DFT results

| Formula | Symmetry | Case | lab value | Theory | Remark | Result |
|---|---|---|---|---|---|---|
| antifluorite Mg2Pb | - | r2SCAN-optimized structure | - | evGW0 | - | calculated VBM–CBM gap 0.45 eV |
| monoclinic CuO | C2/c, no. 15 | - | highest zone-centre phonon = 625 cm⁻¹ (monoclinic (tenorite), powder, 300 K, Raman spectroscopy) | vdW-DF2 | without LO-TO splitting | top zone-centre optical mode 490 1/cm |
| Li2MoO3(TeO3) | P21/c, no. 14 | - | - | PBE+U | - | lattice parameter a 5.421 Å; length of lattice vector b 13.369 Å; lattice constant c 8.546 Å; unit-cell angle β 124.71 deg |
| rock-salt LaS | Fm-3m | - | - | HSEsol | the same as without the splitting, since it is a metal in HSEsol | highest zone-center phonon frequency with LO-TO splitting 274 1/cm |